Simulation summary

alpha-lithium aluminium oxide (R-3m) was studied in r2SCAN+D3(BJ)-ATM, where its mean atomic volume equals 7.9 Å³/atom. Experimentally, LiAlO2 (P41212) has a volume of 10.43 Å³/atom (345 K, diffraction). Within DFT (LDA), the (111) surface plane of cuprite red copper oxide (4.8 Å film) is found to have an EA of 4.67 eV. In experiments on Cu2O (Pn-3m), the electron affinity is 3.1 eV (approximate value). Within DFT-PBEsol, Mg3Se2S (Cmc2_1) is found to have a ΔE_f of -1.29 eV/atom. Within revTPSS, the (100) surface plane of t-zirconium(IV) oxide (3.6 Å film) is found to have a VBM depth below vacuum of 6.11 eV. Within DFT-HSE06, LiZnPS4 (I-4) is found to have a computed largest eigenvalue gap in the neighborhood of the Fermi level of 3.904 eV and a computed HOMO-LUMO gap of 3.904 eV. When it is measured, the band gap is 3.38 eV (powder, optical gap). CdZnAs2S6 (C2) was studied in PET-OMat-S+D3(BJ) (machine-learned potential), where its VRH shear modulus G equals 17.56 GPa, its Hill-averaged Young's modulus equals 44.42 GPa, its highest Γ-point phonon frequency of the simulation cell equals 409.5 cm-1 and its VRH Poisson's ratio equals 0.265. Within DFT-PBEsol, the point defect Pb_Al in Li3GaAl2O6 (C2/m) (1 in 6) is found to have a lattice constant a of 9.794 angstrom, a lattice parameter b of 2.921 angstrom, a lattice constant c of 8.330 angstrom, an average distance from the impurity site to the 6 nearest atoms of 2.237 angstrom and a relative change in volume per atom of 7.219 %. Within DFT-PBE, the point defect Ga_Ni (site 3 of 3) in Fe3Co4Ni5 (Pmmm) (10% Ga) is found to have a DOS within ~0.4 eV of E_F of 0.898 states/eV per atom, a spin polarization near the Fermi level of -51.79 %, a total spin magnetic moment of the cell of 33.8 Bohr magnetons and a highest spin moment of any atom of 2.722 Bohr magnetons. TiPdAlAs (Pmn21) was studied in DFT-PBEsol, where its computed bandgap equals 0.00 eV. The (0001) surface plane of ilmenite cobalt titanium trioxide (14.0 Å film) was studied in rigid-ion Morse (force field), where its specific surface energy equals 0.98 J/m². Within PBE+D3, the (110) surface plane of zincblende cadmium monoxide (7.2 Å film) is found to have a VBM depth below vacuum of 5.71 eV. ordered NiGe0.5Si0.5 (Pmc2_1) was studied in DFT-PBE, where its mean atomic volume equals 13.0 Å³/atom. A neutral P vacancy (site 2 of 2) in Ag2Ti3TeP6O24 (R3) (36-atom cell) was studied in DFT-PBEsol, where its mean radial shift ⟨Δr⟩ of the defect's first neighbours (negative if inward) equals 0.369 angstrom and its maximum host-atom displacement Δr_max equals 0.868 angstrom. The (100) surface plane of ordered Si0.5Ge0.5 (Pnma) (16.3 Å film, hydrogen-capped) was studied in DFT-PBE, where its EA equals 3.89 eV. TaMo3S8 (Pmm2) was studied in r2SCAN+D3(BJ), where its lattice constant a equals 3.213 angstrom, its lattice parameter b equals 12.21 angstrom and its lattice constant c equals 5.569 angstrom. The (110) surface plane of IrPtAl2 (P4/mmm) (8.2 Å film) was studied in DFT (LDA), where its DOS within ~0.2 eV of E_F equals 0.511 states/eV per atom. Within DFT-PBEsol, the (11-20) surface of Mg4SiGe (R-3m) (11.2 Å film) is found to have a VBM depth below vacuum of 3.97 eV. ordered Al0.5In0.5P (Cm) was studied in GFN1-xTB (tight binding), where its mixing energy relative to InP and AlP in the P63mc structure equals -217.1 meV/atom. The point defect Cd_Al in LiAlSi (P4/nmm) (25% Cd) was studied in RPBE+D3, where its DOS within ~0.4 eV of E_F equals 0.213 states/eV per atom. MgCd5Te5Se (Cm) was studied in PET-OMat-S (machine-learned potential), where its VRH shear modulus G equals 13.24 GPa, its Hill-averaged Young's modulus equals 35.41 GPa, its highest Γ-point phonon frequency of the simulation cell equals 250.5 cm-1, its mixing energy relative to Cd6Te5Se and Mg6Te5Se in the P31m structure equals -1.330 meV/atom, its VRH Poisson's ratio equals 0.337 and its longitudinal acoustic velocity (polycrystalline average) equals 3.225 km/s. Within DFT-PBEsol, the (010) surface plane of In2GaP2As (Imm2) (12.3 Å film) is found to have an EA of 4.07 eV. The (100) surface plane of MoMn (Cmmm) (10.9 Å film) was studied in PET-OMat-S (machine-learned potential), where its specific surface energy equals 2.74 J/m². The (110) surface plane of β-manganese(II) pyrovanadate (C2/m) (10.2 Å film) was studied in DFT-PBE, where its VBM depth below vacuum equals 5.59 eV. In experiments on Mn2V2O7 (phase not stated), the ionisation energy is 5.5 eV (n-type film, UPS). Within r2SCAN0, the point defect V_O^0 (site 3 of 3) in ordered Ge0.25Si0.75O2 (Cmmm) (24-atom cell) is found to have a computed largest eigenvalue gap in the neighborhood of the Fermi level of 4.720 eV and a computed HOMO-LUMO gap of 4.720 eV.